First-principles data

NaZnSeH in R-3m, -0.75% biaxial strain in the (11-20) plane; HSE06; calculated minimum vertical band gap: 3.300 eV
TeO2 in Fdd2; DD-r²SCANH; calculated minimum vertical band gap: 5.697 eV [observed: TeO2 (alpha-TeO2 (paratellurite), P41212): smallest direct gap 3.79 eV (powder, diffuse reflectance spectroscopy)]
Al₂InGa₂As₅ in Cm, -1.2% isotropic strain within the (010) plane; LDA; calculated minimum vertical band gap: 0.660 eV
BeAg₂SnSe₄ in I-42m; MS0 (remark: doubtful: the gap is so narrow that the bands may be crossed or inverted); calculated minimum vertical band gap: 0.043 eV